Computed values

Task: estimate the HSEsol result for the (11-20) surface of rhombohedral NaCrSe<sub>2</sub> (R-3m) (film thickness 7.3 Å).
Answer: net magnetic moment μ 0.75 Bohr magnetons per atom

Task: estimate the PBEsol result for tetragonal Ni<sub>4</sub>MgMnSn<sub>2</sub> (P4/mmm).
Answer: net magnetic moment μ 0.50 Bohr magnetons per atom

Q: What does LDA give for a (110) thin film of tungsten (W) (about 11 Å thick, with titanium in place of the outermost tungsten)?
A: The net magnetic moment μ is 0.00 Bohr magnetons per atom.

Task: estimate the r2SCAN result for rhombohedral TiGa<sub>3</sub>O<sub>6</sub> (R3).
Answer: net magnetic moment μ 0.10 Bohr magnetons per atom

Q: What does AM05 give for the (1 1 1) surface of L12 CoPd<sub>3</sub> (film thickness 4.5 Å)?
A: The net magnetic moment μ is 0.78 Bohr magnetons per atom.

Q: What does PBEsol give for the (1 0 0) surface of tetragonal Ni<sub>3</sub>Fe (I4/mmm) (film thickness 5.2 Å)?
A: The net magnetic moment μ is 1.24 Bohr magnetons per atom.

Q: What does r2SCAN give for the (1 1 0) surface of cubic Cs<sub>2</sub>MoTlF<sub>6</sub> (Fm-3m) (film thickness 6.8 Å)?
A: The net magnetic moment μ is 0.30 Bohr magnetons per atom.

Task: estimate the PBE result for rhombohedral BiFeO3 (R3c) (remark: not the ground state).
Answer: net magnetic moment μ 0.75 Bohr magnetons per atom
Measurements on BiFeO3 (perovskite) find a saturation moment per atom of 0.01 μB (in a saturating field, 5 K, weak ferromagnetism of canted antiferromagnet, epitaxial film, SQUID magnetometry).

Task: estimate the PBE result for B20 manganese monosilicide.
Answer: net magnetic moment μ 0.47 Bohr magnetons per atom
Experiment gives it a saturation moment per atom of 0.2 μB (magnetization measurement).

Task: estimate the PBE result for rhombohedral FePt<sub>2</sub>Ni<sub>4</sub> (R-3m).
Answer: net magnetic moment μ 0.86 Bohr magnetons per atom

Task: estimate the PBEsol result for the (0 0 1) surface of orthorhombic cobalt ditelluride (Pnnm) (film thickness 9.8 Å).
Answer: net magnetic moment μ 0.00 Bohr magnetons per atom

Q: What does PBEsol give for tetragonal Fe<sub>3</sub>MnPtNi (P4mm) (remark: doubtful)?
A: The net magnetic moment μ is 1.01 Bohr magnetons per atom.

Q: What does LDA give for monoclinic VSnSe<sub>4</sub> (P2/m)?
A: The net magnetic moment μ is 0.13 Bohr magnetons per atom.

Q: What does WC give for a (0001) thin film of gadolinium oxide (Gd<sub>2</sub>O<sub>3</sub>) (about 12 Å thick, with selenium in place of the outermost oxygen)?
A: The net magnetic moment μ is 2.80 Bohr magnetons per atom.

Q: What does RPBE give for orthorhombic copper manganese tin sulfide (Cu<sub>2</sub>MnSnS<sub>4</sub>) (Fmm2)?
A: The net magnetic moment μ is 0.61 Bohr magnetons per atom.
In the lab, Cu2MnSnS4 (I-42m) shows a saturation moment per atom of 0.5875 μB (in a saturating field, 1.4 K, vibrating-sample magnetometry).

Q: What does PBE give for the (110) surface of EuSrO2 (P4/mmm) (7.7 Å film)?
A: The net magnetic moment μ is 1.73 Bohr magnetons per atom.

Q: What does r2SCAN give for the (1 1 0) surface of L10 FeNi (P4/mmm) (film thickness 7.0 Å)?
A: The net magnetic moment μ is 1.82 Bohr magnetons per atom.

Q: What does PBE give for orthorhombic BaSrTiVO<sub>6</sub> (Pmmm) (remark: doubtful: the smearing may have much effect on the result)?
A: The net magnetic moment μ is 0.10 Bohr magnetons per atom.

Task: estimate the MS2 result for a (111) thin film of cobalt (Co) (about 8 Å thick, with rhodium in place of the outermost cobalt).
Answer: net magnetic moment μ 1.35 Bohr magnetons per atom

Q: What does PBE give for TiOF (R-3m)?
A: The net magnetic moment μ is 0.33 Bohr magnetons per atom.

Q: What does PBEsol give for the (11-20) surface of trigonal GdY<sub>2</sub>N<sub>3</sub> (P-3m1) (film thickness 6.9 Å)?
A: The net magnetic moment μ is 1.17 Bohr magnetons per atom.

Q: What does LDA give for orthorhombic Cu<sub>3</sub>RhCo<sub>2</sub>Al<sub>6</sub> (Cmmm) (remark: doubtful)?
A: The net magnetic moment μ is 0.00 Bohr magnetons per atom.

Task: estimate the PBEsol result for the (1 1 0) surface of tetragonal gadolinium dicarbide (film thickness 13.0 Å) (remark: not the ground state).
Answer: net magnetic moment μ 2.30 Bohr magnetons per atom

Task: estimate the PBEsol result for tetragonal Fe<sub>6</sub>AlAsN<sub>2</sub> (I-42m).
Answer: net magnetic moment μ 0.45 Bohr magnetons per atom